HSE06 gives Cl$_6$KPu (C2/m, #12) a calculated minimum direct band gap of 1.80 eV. r²SCAN gives K$_3$Nb$_2$O$_9$Pa (P$\bar{3}$m1, #164) a calculated minimum direct band gap of 2.92 eV and a calculated energy gap including spin-orbit interaction of 2.70 eV. HSE06 gives chromium(III) sulfide (R$\bar{3}$m, #166) a calculated minimum direct band gap of 2.38 eV. Measurements on Cr2S3 (R-3) find a band gap of 0.98 eV (powder, UV-Vis absorption). HSE06 predicts that IO$_6$SrY (P$\bar{3}$1c, #163) has a calculated minimum direct band gap of 4.70 eV, a calculated energy gap including spin-orbit interaction of 4.60 eV and a calculated minimum direct band gap with spin-orbit coupling of 4.70 eV.